First-principles data

According to r2SCAN+rVV10, K2SrO2 (space group P-3m1) has an atomic volume of 19.5 Å^3/atom.

At the vdW-DF3-opt2 level, RbPb2I5 (space group I4/mcm) shows an atomic volume of 38.2 Å^3/atom.

As measured, RbCuO2 (Cmcm) has a volume of 19.50 Å³/atom (diffraction). At the r2SCAN+rVV10 level, RbCuO2 (space group Cmcm) shows an atomic volume of 18.9 Å^3/atom.

At the r2SCAN+rVV10 level, P15S2 (space group P1) shows an atomic volume of 20.7 Å^3/atom.